Simulation summary

PbBiO₂I in Cmcm by r2SCAN meta-GGA => energy of formation -1.2 eV per atom
MnF3 in P312, transition: Curie by r²SCAN+U fit to orders, Monte Carlo => Curie temperature by the fit to orders 259 K
Th₅Ge₃B in P6₃/mcm by r2SCAN meta-GGA => net moment 0.0 μB per atom
Mn₂CrTaO₆ in R3 by r2SCAN meta-GGA => volume 11 Å³ per atom
MgCr2O7 in C2 by DFT (PBE) => density 1.20 g/cm³, energy above competing phases 38 meV/atom, cohesive energy 5.08 eV/atom
NaBC₂O₆ in C2 by HSE06 hybrid DFT => calculated band gap 7.8 eV
Ba₂NiCl₆ in Fm3̄m by DFT (PBE) => net moment 0.0 μB per atom
Cr₅Ga₃ in I4/mcm by DFT (PBEsol) => energy of formation 0.0 eV per atom
CuAsO₄ in P4₂/m by r2SCAN meta-GGA => density 4.28 g/cm³, energy above competing phases 111 meV/atom, cohesive energy 3.93 eV/atom
Sm₂FeSbO₇ in Imma by r²SCAN+U => volume 13 Å³ per atom
K₂NaGaP₂ in Ibam by r²SCAN+rVV10 => density 2.59 g/cm³, energy above competing phases -50 meV/atom, cohesive energy 2.79 eV/atom [experiment: density 2.521 g/cm³ (orthorhombic, X-ray density)]
LaMgAl₂ in Cmcm by r2SCAN meta-GGA => volume 25 Å³ per atom
Mn3Co3Sb2 in R-3m by r2SCAN meta-GGA => net moment 1.8 μB per atom
Mo₃S₇I₄ in R3 by HSE06 hybrid DFT => calculated least direct gap 2.36 eV
LaVON2 in Pma2 by r²SCAN+D4 => net moment 0.0 μB per atom
CdGa4Sb4Te in Imm2 by r²SCAN+rVV10 => net moment 0.0 μB per atom
CaGd₂TlN in P4/mmm by r2SCAN meta-GGA => bulk modulus 77 GPa
AgAuI₂ in I4̄2d by r²SCAN+rVV10 => volume 34 Å³ per atom
BaMn2P2 in I4/mmm, element: Mn by PBEsol+U+V => mean U by linear response 5.65 eV, mean V to the ligands by linear response 0.36 eV, d share of the valence-band top by PBEsol+U+V 27 %
ordered CsGe₀.₅Si₀.₅ in P4̄2m by HSE06 hybrid DFT => calculated band gap 0.7 eV
Li₉Rh₇B₄ in Cmmm by r2SCAN meta-GGA => density 5.95 g/cm³, energy above competing phases 68 meV/atom, cohesive energy 4.19 eV/atom, states at Fermi level 0.22 per eV per atom
KLiPdS₂ in C2/m by r²SCAN+rVV10 => calculated band gap 0.9 eV
HfMn3Rh3Pd in R3m by r2SCAN meta-GGA => largest atomic moment 4.07 μB, magnetisation 1.36 T, size of the spin polarisation at Fermi level 36 %, lead of parallel spins over the best other order 15.3 meV per magnetic atom
CrVO4-type TlPO₄ by r²SCAN+rVV10 => bulk modulus 77 GPa
MgZnO2 in I41/amd by HSE06 hybrid DFT => calculated least direct gap 4.89 eV [experiment: MgZnO2 (alloy, P63mc): band gap 4.5 eV (film)]
K2CoVCl6 in R-3 by r²SCAN+U => density 2.80 g/cm³, energy above competing phases 32 meV/atom
Ac₄Cu₃IrO₁₂ in C2/m by r2SCAN meta-GGA => density 9.74 g/cm³, energy above competing phases 19 meV/atom, cohesive energy 5.62 eV/atom, states at Fermi level 0.24 per eV per atom
Na2FeTiO4 in P2/m by HSE06 hybrid DFT => calculated band gap 0.9 eV
Cd₃GaSb₃ in P4₂/ncm by r²SCAN+rVV10 => density 6.10 g/cm³, energy above competing phases 126 meV/atom, cohesive energy 2.18 eV/atom, states at Fermi level 0.19 per eV per atom
Ti₆GaSn in P3̄m1 by DFT (PBE) => shear modulus 23 GPa, Young's modulus 65 GPa
MgTi₂CrPd₂ in P4/mmm by r2SCAN meta-GGA => largest atomic moment 1.85 μB, magnetisation 0.09 T, size of the spin polarisation at Fermi level 8 %, lead of parallel spins over the best other order 8 meV per magnetic atom
ZnNi₂Co₂O₈ in Imm2 by r²SCAN+U => net moment 0.0 μB per atom